We ran GW (G0W0 from PBE) on hexagonal GaN (-1% biaxial strain in the (0001) plane) and found that its calculated smallest direct gap is 3.202 eV. As measured, unstrained GaN (hexagonal, P63mc) has a band gap of 3.4 eV.
We ran HSE06@PBE on Sr2GaNbO6 in P4/mmm and found that its calculated smallest direct gap is 3.469 eV. Experimentally, Sr2GaNbO6 (I4/m) has a band gap of 3.8 eV (powder, diffuse reflectance).